Crystal	Symmetry	Case	measured	Functional	Remark	Result
GeSi2O6	C2	[100] axis strained by +2.4%, remaining dimensions unchanged	-	DFT (PBEsol)	-	CBM effective mass 0.53 m₀
Bi5SbTe9	-	sheet	-	HSE06@PBE	-	E_vac − E_CBM 4.3 eV
HgTe (mercury telluride)	P63mc	-	HgTe (F-43m): volume 33.50 Å³/atom (diffraction)	Stillinger-Weber (force field)	-	V/N 34 Å3/atom
InGaAlP3	P3m1	applied [0001]–[11-20] shear of +4.5%	-	GW (G₀W₀@PBE)	-	calculated minimum direct band gap 1.584 eV
HfGeO4	P-4m2	on the lattice of HfTiO4	-	hybrid DFT (HSE06)	-	calculated energy gap 2.1 eV
ordered Cs0.5K0.5CaP	Pmmm	-	-	SCAN	-	N(E) within ~0.2 eV of EF 0.276 states/eV per atom
Pb2Au	I4/mcm	-	band gap 0 eV (a metal, no gap)	DFT (LDA)	-	calculated energy gap 0.0 eV
ScInGa2O6	R3	-	-	DFT (PBEsol)	-	frequency of the lowest Γ-point optical mode (negative values denote imaginary frequencies) 140.2 1/cm; ε∞ (isotropic average) 4.659; long-wavelength index of refraction (isotropic average) 2.158; extraordinary minus ordinary refractive index -0.070
NiZn	P4/mmm	lattice fixed to that of PdZn	-	DFT (PBEsol)	-	polycrystalline transverse sound velocity 2.253 km/s; θD from elastic constants 310.9 K
PtSe	-	two-dimensional structure, lattice fixed to that of PtTe	-	DFT (r2SCAN)	-	frequency of the lowest Γ-point optical mode (negative values denote imaginary frequencies) 98.51 1/cm
ordered Cd0.75Zn0.25Se	Cm	ε_biax = -1% in the (010) plane	-	SevenNet-0 (machine-learned potential)	-	total energy per atom referenced to zero strain 1.127 meV/atom; mean in-plane stress (negative in compression) -0.630 GPa
GeTi3O8	C222	lattice fixed to that of HfTi3O8	-	DFT (PBEsol)	-	static dielectric constant ε0 44
Ga2NP	P3m1	-	-	DFT (r2SCAN)	-	V/N 16 Å3/atom
La3Y3TaNbS14	P1	-	-	MACE-MPA-0 (machine-learned potential)	-	frequency of the lowest Γ-point optical mode (negative values denote imaginary frequencies) 36.44 1/cm
HfCl4	P2/c	-	-	PBE+D3(BJ)	doubtful	mh* (harmonic average over directions) 1.786 m₀
Zr2TiSiO8	I-4m2	-	-	rigid-ion Morse (force field)	-	frequency of the lowest Γ-point optical mode (negative values denote imaginary frequencies) 99.72 1/cm
beta-Si3N4	P63/m	started as P63	electronic permittivity 4, refractive index 2.04 (β, single crystal, at 589 nm, along c, immersion)	DFT (PBEsol)	-	frequency of the lowest Γ-point optical mode (negative values denote imaginary frequencies) 174.3 1/cm; ε∞ (isotropic average) 4.307; long-wavelength index of refraction (isotropic average) 2.075; extraordinary minus ordinary refractive index 0.019
ordered Al0.75Ga0.25N	Pm-3m	16 GPa	-	DFT (PBEsol)	-	a-axis lattice constant 4.022 Å; volumetric mass density 5.274 g/cc; mean nearest-neighbour (NN) spacing 2.011 Å; shortest Al–neighbor distance in the first coordination shell 2.011 Å; largest Al–ligand distance in the first coordination shell 2.011 Å; ΔV/V0 -5.428 %
FeCoNi2B2	Fmm2	-	-	MS2	-	net spin moment 0.7 μB/atom
rock salt aluminum nitride	-	under biaxial strain of +2% in the (111) plane, other dimensions fixed	AlN (F-43m): smallest direct gap 5.93 eV (film, spectroscopic ellipsometry)	DFT (PBEsol)	-	calculated minimum direct band gap 4.904 eV
ordered W0.25Mo0.75N	P-6m2	-	-	DFT (r2SCAN)	doubtful: it includes the strain energy of another functional's geometry	E − E(P-3m1 ordering) -0.024 meV/atom
MgTl2As2	R-3m	-	-	PET-MAD-S 1.6 (machine-learned potential)	-	V/N 26 Å3/atom
Ga2AlAs2Sb	I-4m2	-	-	DFT (PBE)	without LO-TO splitting	top zone-centre optical mode 345 1/cm
HfTa4C5	R-3m	-	-	PET-OMAD-S (machine-learned potential)	-	V/N 11 Å3/atom
ordered Cd0.5Zn0.5S0.5Se0.5	Pmm2	ε_biax = +0.8% in the (001) plane	-	SevenNet-0 (machine-learned potential)	-	V/N 25 Å3/atom
Fe2CoNi	Pmmm	[010] axis strained by +1%, remaining dimensions unchanged	-	DFT (LDA)	-	net spin moment 1.2 μB/atom
CoRuGeSi	Pmn21	lattice fixed to that of CoNiGeSi	-	DFT (LDA)	-	N(E) within ~0.2 eV of EF 0.733 states/eV per atom
MoAl2	I4/mmm	-	-	DFT (PBE)	-	V/N 15 Å3/atom
δ′-LiAl3	Pm-3m	-	-	DFT (PBEsol)	-	N(E) within ~0.2 eV of EF 0.327 states/eV per atom; avg. Fermi velocity vF 11.53 10⁵ m/s
CoAgAl2	P4/mmm	-	-	PET-OMat-S (machine-learned potential)	-	Hill-averaged shear modulus GH 49.76 GPa; E_VRH 130.6 GPa; C11 187.9 GPa; C12 91.44 GPa; C13 97.04 GPa; C33 124.2 GPa
HfTa2Nb3C6	Cm	under biaxial strain of +3% in the (100) plane, other dimensions fixed	-	DFT (r2SCAN)	-	N(E) within ~0.4 eV of EF 0.320 states/eV per atom
ZrNbCu2	Pmma	-	-	PET-OMat-S (machine-learned potential)	-	frequency of the lowest Γ-point optical mode (negative values denote imaginary frequencies) 37.09 1/cm